Computed values

tetragonal BiOCl (space group P4/nmm), +1% uniaxial strain along [001] by PBE+D3(BJ) -> lowest optical phonon at the zone centre (negative if imaginary) 69.34 cm⁻¹, mean electronic relative permittivity 6.094, long-wavelength refractive index (mean over directions) 2.469, birefringence (extraordinary less ordinary index) -0.293 [experiment: unstrained BiOCl (P4/nmm): refractive index = 2.15 (at 589 nm, 298 K); unstrained BiOCl (bismoclite, P4/nmm): size of the birefringence = 0.03 (at 589 nm)]
Pt₅InP (space group P4/mmm, No. 123), under biaxial strain of +1.5% in the (001) plane by GGA-PBEsol -> calculated band gap 0.00 eV
ScCdGe (space group P6₃mc, No. 186) by GGA-PBE -> density of states within about 0.2 eV of the Fermi level 0.409 states/eV per atom
CuBiF4 (space group R-3m) by GGA-PBE -> calculated band gap 0.78 eV
cubic WO₃, under biaxial strain of -0.8% in the (110) plane by WC (remark: without LO-TO splitting) -> top optical phonon 624 cm⁻¹
PbTe (space group Cmcm, No. 63) by GGA-PBEsol -> volume 34.0 Å³ per atom [experiment: PbTe (Fm-3m): volume = 33.36 Å³/atom (120 K, diffraction)]
PbSi₅N₈ (space group Pm, No. 6) by RPBE (remark: doubtful) -> hole mass (harmonic mean over directions) 1.957 m_e
Cd₂Ge₂SSeTe₂ (space group Pm, No. 6) by rev-vdW-DF2 -> density 6.064 g/cm³, mean distance to the nearest neighbour 2.746 Å, lattice constant a 4.236 Å, lattice constant b 4.108 Å, lattice constant c 11.59 Å, β of the conventional cell 91.43 °
ScYN₂ (space group C2, No. 5) by GGA-PBE -> shear modulus (Hill average) 129.3 GPa, Young's modulus (Hill average) 310.9 GPa
Ni₃Sb (space group R3̄m, No. 166) by PET-OMat-S (machine-learned potential) -> energy of formation 0.38 eV per atom [experiment: Ni3Sb (δ, Pmmn): formation enthalpy = -75.3 kJ/mol]
Li₂TiMoO₆ (space group R3, No. 146), under biaxial strain of +1.5% in the (112̄0) plane by PET-OMAD-S+D3(BJ) (machine-learned potential) -> energy relative to the unstrained cell 3.327 meV/atom, mean in-plane stress, positive in tension 3.532 GPa
Ga4TeSe3 (space group P3m1) by r2SCAN+D4 -> calculated band gap 0.93 eV